Computed values

At the r2SCAN level, NaBa3SbO6 (R-3c) shows a theoretical smallest direct gap of 3.85 eV.
According to at 0 K, r2SCAN, tetragonal Cs2IBrF2 (No. 107) has a largest clamped electro-optic coefficient of 17.20 pm/V, a largest product of refractive index cubed and clamped Pockels coefficient of 112.8 pm/V and a maximum clamped electro-optic figure of merit n³r/ε (ε along the field) of 9.23 pm/V.
According to PBEsol with the coupling to phonons, cubic Sc2OsIr (No. 225) has an electronic heat capacity coefficient γ_el of 5.23 mJ/(mol K²).
According to r2SCAN, rhombohedral LiTh3AsO5 (No. 166) has a theoretical E_gap of 1.60 eV.
According to an optimally tuned hybrid (PBE-based, with a spin-orbit correction), rhombohedral AgNO3 (No. 161) has a theoretical optimally tuned hybrid-functional separation between the lowest direct gap and the fundamental gap of 0.18 eV.
At the r2SCAN+rVV10 level, monoclinic K2TeI6 (No. 14) shows a theoretical E_gap of 1.81 eV. In the lab, it shows an optical gap of 1.38 eV (optical).
According to r2SCAN+rVV10, rhombohedral Na4BaBi2 (No. 166) has a theoretical smallest direct gap of 0.70 eV.
At the HSE06 level, BaHI (P4/nmm) shows a theoretical smallest direct gap of 3.66 eV.
At the r2SCAN level, Cs3Rh6Bi2As4 (I4/mmm) shows an ω_p,mid/ω_p,min of 3.9.
According to r2SCAN, Sr2Mg17 (R-3m) has a volumetric mass density of 2.00 g/cm3, a decomposition energy (negative if stable) of -10 meV/atom, an E_coh of 1.77 eV/atom and a D(E_F) of 0.46 per eV per atom.
At the rev-vdW-DF2 level, Sr2MgH6 (P-3m1) shows a net magnetic moment μ of 0.00 μB/atom.
According to r2SCAN with spin-orbit coupling, trigonal Cd2PbAs2 (No. 164) has an E_inv (r2SCAN, negative for inverted bands) of 0.03 eV.
At the r2SCAN+rVV10 level, triclinic In2(C2O4)(SeO3)2·4H2O (No. 2) shows a net magnetic moment μ of 0.00 μB/atom.
At the HSE06 level, TlScO2 (Pmmn) shows a theoretical E_gap of 2.75 eV.
At the r2SCAN+rVV10 level, monoclinic Ba2CrO4F2 (No. 5) shows a volumetric mass density of 4.43 g/cm3, a decomposition energy (negative if stable) of 88 meV/atom and an E_coh of 5.45 eV/atom.
At the r2SCAN+D4 level, orthorhombic Te2SeO7 (No. 62) (remark: without LO-TO splitting) shows a top zone-centre optical mode of 986 1/cm.